First-principles data

[optB88-vdW] Al1 B2 Ti3 [P63/mmc]: electronic density of states near the Fermi level (within about 0.4 eV) = 0.691 states/eV per atom
[mBJ] O7 Sr3 Zr2 [I4/mmm]: theoretical direct band gap = 4.463 eV
[DFT-PBEsol] diamond (C): compression modulus = 451 GPa; vs experiment: bulk modulus 443 GPa (diamond, polycrystal, CVD diamond)
[DFT-HSE06] Se1 Sn1, nanosheet, on the lattice of GeSe: theoretical direct band gap = 1.467 eV
[rev-vdW-DF2] S1 Te3 Ti1 W1 [P3m1]: volume per atom = 23.9 Å^3/atom
[DFT-PBEsol] N2 Sn1 Ti1 [R-3m], at 5 GPa: relative volume variation = -2.728 %
[DFT-PBEsol] B20 NiSi, +2.4% biaxial strain in the (001) plane, other dimensions held: electronic density of states near the Fermi level (within about 0.2 eV) = 0.350 states/eV per atom, energy difference ΔE with respect to the unstrained lattice = 15.34 meV/atom, half-trace of the in-plane stress tensor (compression negative) = 8.774 GPa
[RPBE] Mn1 Ta1 [Cmmm]: electronic density of states near the Fermi level (within about 0.2 eV) = 0.947 states/eV per atom, mean Fermi velocity ⟨v_F⟩ = 4.224 10⁵ m/s, spin polarisation near the Fermi level = 36.12 %, largest on-site spin moment = 0.741 μB
[DFT-r2SCAN] Hf1 O9 Si3 Sr1 [P-6c2]: formation enthalpy = -3.35 eV per atom
[DFT-PBE] CoNi2Si6 [I4/mmm], +2% uniaxial strain along [100], other dimensions held: average distance from each atom to its closest neighbor = 2.337 angstrom, min. Si–1NN distance = 2.327 angstrom, maximum first-shell bond length around silicon = 2.756 angstrom
[DFT-PBE] Co2 Ni1 Ru1 Si8 [P2/m]: electronic density of states near the Fermi level (within about 0.4 eV) = 0.338 states/eV per atom
[DFT-PBE] GeSb2Se4, sheet (remark: doubtful): valence band maximum below the vacuum level = 5.64 eV
[DFT-PBE] Al1 Ga1 N1 P1 [R3m]: formation enthalpy = -0.38 eV per atom
[LAK] As1 In1 Pd5 [P4/mmm]: electronic density of states near the Fermi level (within about 0.2 eV) = 0.158 states/eV per atom
[rVV10] CdI2-type VCl2 [P-3m1] (remark: not the ground state): G_VRH = 15.84 GPa, VRH Young's modulus = 40.40 GPa, elastic modulus C11 = 83.30 GPa, elastic modulus C12 = 23.76 GPa, elastic modulus C13 = 14.72 GPa, elastic modulus C33 = 30.91 GPa
[DFT-PBE] DyAl [Pm-3m]: electronic density of states near the Fermi level (within about 0.2 eV) = 7.428 states/eV per atom, mean Fermi velocity ⟨v_F⟩ = 0.414 10⁵ m/s, spin polarisation near the Fermi level = -94.83 %, largest on-site spin moment = 4.760 μB
[DFT-PBE] MgZn4O5 [R-3m]: theoretical direct band gap = 1.204 eV; vs experiment: Zn0.8Mg0.2O (alloy, Fm-3m): smallest direct gap 4.73 eV (film, abstract says band gap)
[HSE06@PBE] O7 P2 Si1 [P63/m], -1.5% biaxial strain in the (0001) plane: theoretical direct band gap = 8.239 eV
[DFT-PBE] Fe1 Pd1 [P4/mmm], on the lattice of NiFe: lowest q = 0 optical phonon frequency ν_opt (minus sign if imaginary) = 233.8 cm^-1
[DFT-PBEsol] Si2AsP, sheet, +1% biaxial strain in its plane: theoretical E_gap = 1.63 eV
[DFT-PBEsol] As1 Bi4 I1 O4 [C2/m], +2.25% uniaxial strain along [100]: unit cell dimension a = 13.17 angstrom, unit-cell edge length b = 3.882 angstrom, unit-cell edge length c = 8.078 angstrom, mass per unit volume = 9.231 g/cc, average distance from each atom to its closest neighbor = 2.460 angstrom, min. O–1NN distance = 2.236 angstrom
[HSE06@PBE] Al3GaN4 [Pm-3m], at 4 GPa: theoretical direct band gap = 3.367 eV; vs experiment: Al0.75Ga0.25N (alloy, wurtzite, P63mc): band gap 5.25 eV (film, 300 K, deep-UV photoluminescence)
[DFT-PBEsol] Cu1 In2 O4 [Fd-3m]: elastic modulus C44 = 52.80 GPa, largest on-site spin moment = 0.594 μB, Poisson's ratio (Voigt–Reuss–Hill average) = 0.377, polycrystalline longitudinal sound velocity = 5.429 km s⁻¹, shear sound speed (polycrystalline) = 2.410 km s⁻¹, Debye characteristic temperature from elastic data = 347.6 K
[WC] zircon-type ZrSiO4: theoretical direct band gap = 4.796 eV